Calculated properties

AgAu<sub>3</sub> (#139) was studied in EAM (force field), where its volume equals 16.8 Å³ per atom. Within PBEsol, ScAlN2 (R-3m) (at 10 GPa) is found to have a volume of 9.4 Å³ per atom. 4H-germanium carbide was studied in r²SCAN, where its volume equals 11.9 Å³ per atom. PbSe<sub>2</sub> (lead diselenide) (#140) (uniaxially strained by +0.75% along [100]) was studied in sX-LDA, where its volume equals 25.9 Å³ per atom. Within r²SCAN, CrTa<sub>5</sub> (#12) (uniaxially strained by -1% along [001]) is found to have a volume of 16.9 Å³ per atom. cubic cadmium selenide (#216) was studied in bond-order (force field), where its volume equals 27.6 Å³ per atom. As measured, CdSe (P63mc) has a volume of 28.05 Å³/atom (diffraction). MoPt2-type Ni<sub>2</sub>Cr was studied in PBEsol, where its volume equals 10.5 Å³ per atom. Within r²SCAN, PtZr<sub>6</sub>Si<sub>2</sub> (#189) is found to have a volume of 20.0 Å³ per atom.